Calculated properties

CrGeTe3 in R-3 was studied in r2SCAN+rVV10, where its heat of formation equals -0.30 eV/atom.

orthorhombic Fe₂LiSbO₆ in Pmn2₁, #31 was studied in r²SCAN, where its highest magnetic moment on any atom equals 3.83 μ_B, its volume magnetization μ0M equals 0.00 T and its energy by which FM order is favored over the best competing order equals -174 meV per magnetic atom.

FePS3 in P-1 (double counting: following, kelvin: 600) was studied in PBEsol+DMFT at 600 K, where its proportion of states on the magnetic ions at that gap's poorer edge equals 50 %.

Within r²SCAN, rhombohedral CaGa₂O₇B₂ in R32, #155 is found to have a mean atomic volume of 13.7 Å^3/atom.

Within r2SCAN fit to orders, Monte Carlo, KCrBr3 in Pnma is found to have a Curie temperature TC by total-energy mapping of 237 K.

Within r2SCAN+U, monoclinic FeKAs₂O₇ in P2₁, #4 is found to have a heat of formation of -1.66 eV/atom.

Within r2SCAN+rVV10, triclinic Ir₂Fe₂Ca₃O₁₂ in P1, #1 is found to have a mean atomic volume of 11.4 Å^3/atom.

Within r2SCAN+rVV10, trigonal PbCl₂ in P3, #143 is found to have a mean atomic volume of 27.3 Å^3/atom. In experiments on PbCl2 (Pnma), the volume is 25.91 Å³/atom (diffraction).